Q: What does DFT-PBEsol give for AuAg2Pd (P-6m2)?
A: The density is 13.32 g cm⁻³, the mean nearest-neighbor separation is 2.810 angstrom, the a is 2.833 angstrom, the unit cell dimension c is 9.311 angstrom and the mean bond length between the Pd site and its 12 nearest neighbours is 2.817 angstrom.

Task: estimate the DFT-PBEsol result for C15 Rh$_{2}$Lu.
Answer: density 12.62 g cm⁻³, mean nearest-neighbor separation 2.757 angstrom, a 7.373 angstrom and mean bond length between the Rh site and its 6 nearest neighbours 2.607 angstrom
In experiments on it, a = 7.355 Å (diffraction).

Q: What does DFT-PBEsol give for cubic antiperovskite Ca$_{3}$NSb (under uniaxial strain of +1.2% in the [001] direction)?
A: The density is 3.811 g cm⁻³, the mean nearest-neighbor separation is 2.601 angstrom, the minimum first-shell coordination distance d$_{min}$ of N is 2.396 angstrom, the longest N–neighbour distance in the first coordination sphere is 2.429 angstrom and the mean transverse strain ε$_{trans}$ is -0.194 %.

Q: What does DFT-PBEsol give for B1 lithium chloride (+1.2% (001) biaxial strain)?
A: The density is 2.137 g cm⁻³, the mean nearest-neighbor separation is 2.511 angstrom, the minimum first-shell coordination distance d$_{min}$ of Li is 2.511 angstrom, the longest Li–neighbour distance in the first coordination sphere is 2.561 angstrom and the perpendicular strain ε$_{⊥}$ along the (001) normal is -0.756 %.
Experimentally, unstrained LiCl (Fm-3m) has a density of 2.07 g/cm³ (theoretical density).

Task: estimate the DFT-PBEsol result for ordered Na$_{0.5}$Li$_{1.5}$Te (Pn-3m, no. 224).
Answer: density 3.292 g cm⁻³, mean nearest-neighbor separation 2.904 angstrom, a 6.707 angstrom, average bond length from Li to its 4 closest atoms 2.904 angstrom and average bond length from Na to its 4 closest atoms 2.904 angstrom

Task: estimate the DFT-r2SCAN result for CsHgBr3 (Pm-3m).
Answer: density 5.394 g cm⁻³, mean nearest-neighbor separation 3.037 angstrom, a 5.609 angstrom and mean bond length between the Hg site and its 6 nearest neighbours 2.804 angstrom
In experiments on CsHgBr3 (Pm-3m), a = 5.77 Å (perovskite).

Q: What does DFT-PBEsol give for B2 lithium iodide?
A: The density is 4.018 g cm⁻³, the mean nearest-neighbor separation is 3.300 angstrom, the a is 3.810 angstrom and the minimum nearest-neighbour distance for Li is 3.300 angstrom.
Experimentally, LiI (Fm-3m) has a density of 4.08 g/cm³ (theoretical density).

Task: estimate the DFT-PBEsol result for the lithium thallium germanide LiTlGe (F-43m, no. 216).
Answer: density 7.108 g cm⁻³, mean nearest-neighbor separation 2.782 angstrom, a 6.426 angstrom and mean bond length between the Tl site and its 4 nearest neighbours 2.782 angstrom

Q: What does DFT-r2SCAN give for NaPF6 (Fm-3m) (+1.5% biaxial strain in the (001) plane)?
A: The density is 2.366 g cm⁻³, the mean nearest-neighbor separation is 1.694 angstrom, the minimum first-shell coordination distance d$_{min}$ of F is 1.616 angstrom and the longest F–neighbour distance in the first coordination sphere is 1.618 angstrom.
In the lab, unstrained NaPF6 (cubic, Fm-3m) shows a density of 2.505 g/cm³.

Q: What does DFT-PBEsol give for antifluorite lithium selenide?
A: The density is 2.933 g cm⁻³, the mean nearest-neighbor separation is 2.575 angstrom, the a is 5.946 angstrom and the mean bond length between the Se site and its 8 nearest neighbours is 2.575 angstrom.
Experiment gives it a density of 2.83 g/cm³ (fluorite, X-ray) and a = 6.02 Å (anti-fluorite, 298 K).

Task: estimate the DFT-PBEsol result for Cu3Au-type Ir$_{3}$Zr.
Answer: density 18.24 g cm⁻³, mean nearest-neighbor separation 2.780 angstrom, a 3.932 angstrom and mean bond length between the Zr site and its 12 nearest neighbours 2.780 angstrom
As measured, it has a = 3.94 Å (L1_2).

Task: estimate the DFT-PBEsol result for B1 calcium selenide.
Answer: density 3.924 g cm⁻³, mean nearest-neighbor separation 2.931 angstrom, a 5.863 angstrom and mean bond length between the Ca site and its 6 nearest neighbours 2.931 angstrom
In experiments on it, the density is 3.8 g/cm³ and a = 5.91 Å (host lattice for dilute Eu2+ doping).